Simulation summary

DFT-HSE06 gives an atomically thin sheet of ordered Hf₀.₅Ti₀.₅GeTe₄ (space group Cm, no. 8) (number of layers: 1) a theoretical band-gap energy of 1.15 eV.
DFT-PBEsol predicts that rutile TiO2 (space group P42/mnm) has a theoretical band-gap energy of 1.81 eV. In the lab, it shows a band gap of 3.0 eV (rutile).
HSE06@PBE gives an atomically thin sheet of Si₄H a theoretical band-gap energy of 1.60 eV.
DFT-HSE06 gives SnBiSbTe₄ (space group R3m, no. 160) a theoretical band-gap energy of 0.49 eV.
HSE06@PBE gives a sheet of orthorhombic GeS (space group Pnma) (1 layer) a theoretical band-gap energy of 2.29 eV. As measured, GeS (Pnma) has a band gap of 1.6 eV (nanostructure, 60 layers, absorption edge).
DFT-PBEsol gives NaSnN(11-20) (space group P6₃mc, no. 186) (10.0 Å thick film) a theoretical band-gap energy of 0.72 eV.
HSE06@PBE gives an atomically thin sheet of ordered Hf₀.₅Zr₀.₅PI₀.₂₅Cl₀.₇₅ (remark: doubtful: the step to a band edge, which was taken from another method's bands, may not hold here) a theoretical band-gap energy of 1.96 eV.
DFT-PBE gives RuNiGe₂(100) (space group Pmn2₁, no. 31) (4.7 Å thick film) a theoretical band-gap energy of 0.00 eV.
DFT-PBE predicts that Mg3HgGe2Se8 (space group C2) has a theoretical band-gap energy of 0.94 eV.
DFT-PBEsol gives an atomically thin sheet of Ga₆TeSe₂S₃ a theoretical band-gap energy of 1.87 eV.
DFT (LDA) predicts that an atomically thin sheet of ScNbSe₄ (space group P2/m, no. 10) (number of layers: 1) has a theoretical band-gap energy of 0.00 eV.
DFT-PBEsol predicts that MnP-type palladium monogermanide(010) (8.9 Å thick film) has a theoretical band-gap energy of 0.00 eV.
DFT-PBE gives BaSrHfTiO6 (space group P4/nmm) a theoretical band-gap energy of 1.83 eV.
HSE06@PBE gives an atomically thin sheet of BiSbSeTe₂ (space group R3m, no. 160) (2-layer-thick film) a theoretical band-gap energy of 0.66 eV.
DFT-PBEsol gives an atomically thin sheet of W₃Se₅S a theoretical band-gap energy of 1.67 eV.
DFT (LDA) gives zinc-blende indium(III) nitride(110) (7.1 Å thick film) a theoretical band-gap energy of 0.58 eV. In the lab, bulk InN (zincblende, F-43m) shows a band gap of 0.61 eV (direct).